compound; symmetry; case; method; cell volume per atom [Å³/atom]; measured
SnPbSi2O8; Imm2, #44; -; MACE-MPA-0+D3(BJ) (machine-learned potential); 11; -
B2 CdLa; -; -; DFT (PBEsol); 29; volume = 29.89 Å³/atom (diffraction)
Co6SnGeC2; P4/mmm, #123; -; PET-OMat-S (machine-learned potential); 11; -
Hf3ZrS8 (hafnium zirconium sulfide); P-42m, #111; -; SevenNet-l3i5 (machine-learned potential); 21; -
GeO2; C2221; -; PET-OMAD-S (machine-learned potential); 16; GeO2 (P42/mnm): volume = 9.22 Å³/atom (diffraction)
PbGe3 (lead germanide); P-4m2, #115; -; SevenNet-l3i5 (machine-learned potential); 28; -
Ti-W-Al compound TiWAl; P-6m2, #187; external pressure of 2.5 GPa; PET-OMat-S (machine-learned potential); 16; -
LuInGaAlO6; Cm, #8; [010] axis strained uniaxially by -1.2%; DFT (PBE); 12; -
Li2PdO2 (lithium palladium oxide); C2, #5; -; DFT (PBE); 11; Li2PdO2 (Immm): volume = 10.41 Å³/atom (diffraction)
Lu2TaNbO8 (lutetium tantalum niobium oxide); P2, #3; [100] axis strained uniaxially by -1.5%; DFT (PBE); 12; -
Co-Ti-Al compound CoTiAl2; R3m, #160; -; PET-OMat-S (machine-learned potential); 15; -
SiGe; P3m1; -; optB88-vdW; 22; -
Cd4Se3S; P-43m; +0.5% biaxial strain in the (001) plane; CHGNet 0.3.0 (machine-learned potential); 29; -
Ni3O4; Fd-3m; -; DFT (PBE); 10; -
PbTiO3 (lead titanium oxide); Amm2, #38; -; DFT (PBE); 13; PbTiO3 (P4mm): volume = 12.63 Å³/atom (diffraction)
Co2Pt2GaGe (cobalt platinum gallium germanide); P-6m2, #187; -; MACE-MPA-0 (machine-learned potential); 14; -